When Y4Ni6TlInGe8 [I-42m, #121] is calculated with PET-OMat-S (machine-learned potential), the atomic volume is 17.6 Å3/atom.

We ran DFT (r2SCAN) on Pb2SeTe [P4/nmm, #129] and found that its atomic volume is 32.3 Å3/atom.

We ran DFT (r2SCAN) on CuCd2GaTe3S [Cm, #8] and found that its atomic volume is 28.6 Å3/atom.

When Cd3HgSe4 [Amm2, #38] is calculated with WC, the atomic volume is 28.1 Å3/atom.

When MgCu2 [P63/mmc, #194] is calculated with DFT (PBEsol), the atomic volume is 13.9 Å3/atom. Experimentally, MgCu2 (Fd-3m) has a volume of 14.42 Å³/atom (diffraction).

We ran DFT (r2SCAN) on Cd4ZnSe2S2Te [C2, #5] and found that its atomic volume is 27.3 Å3/atom.

When CdZn2S3 [Cc, #9] is calculated with PET-OMat-S (machine-learned potential), the atomic volume is 22.0 Å3/atom.

We ran DFT (PBEsol) on In10N2AsP3Sb4 [Pm, #6] and found that its atomic volume is 27.0 Å3/atom.